Compound	Symmetry	Case	Functional	Calculated smallest direct gap [eV]	expt.
rhombohedral Al4C3	-	biaxially strained by +1.6% in the (0001) plane	GLLB-SC	3.304	-
Pb3Sn2TiO9	No. 6	(001) biaxial strain, ε∥ = +1.6%, ε⊥ = 0	GGA-PBEsol	1.685	-
GeSi2	No. 8	uniaxial strain ε = -1% along [100]	GGA-PBEsol	0.367	-
Sr2TiSnO6	No. 123	-	GGA-PBEsol	3.057	-
Ba2TiSnO6	No. 225	-	HSE	4.566	-
Li2TaNbO6	No. 107	biaxially strained by +0.75% in the (001) plane	HSE06@PBE	3.874	-
YLuCl6	C2	+1% uniaxial strain along [100]	SCAN	5.299	-
TiRuO3	R3c	at 5 GPa	PBE+U	0.514	-
WS3	P4/ncc	-	HSE	1.419	-
SrAl2ZrO6	No. 155	-	GGA-PBEsol	3.565	-
Ge3Si3N8	P-6	+3% uniaxial strain along [0001]	PBE0@PBE	5.323	-
1T-HfSe2	No. 164	(0001) biaxial strain, ε∥ = +3%, ε⊥ = 0	HSE	2.009	unstrained HfSe2 (1T, P-3m1): smallest direct gap = 2.02 eV (reflectivity)
Sn3CdO4	P4mm	-	HSE	1.968	-
Ge3Si	P3m1	-2.25% biaxial strain in the (0001) plane, other dimensions held	B3PW91	1.417	-
CuGaSiO4	Cc	+1% biaxial strain in the (001) plane	HSE	2.354	-
In2GaAlN4	No. 6	+3.6% shear, axes [001] and [010]	HSE06@PBE	1.808	-
SrMg2F6	No. 164	-	HSE06@PBE	8.660	-
InAlPAs	No. 25	uniaxial strain ε = +2% along [100]	HSE	1.867	-
CaZn2P2	No. 164	biaxially strained by -1.5% in the (10-10) plane	GGA-PBE	1.013	-
LaBiAl2O6	No. 44	-	HSE06@PBE	4.621	-
beta-Ge3N4	P63/m	-3.6% biaxial strain in the (0001) plane	GGA-PBE	2.708	-
Cd3Mg3S5Se	No. 25	-	HSEsol	1.917	-
Sr2PdO3	No. 71	-	r²SCAN	0.888	-
InAlSb2	No. 160	at 2 gigapascals	GGA-PBE	0.445	-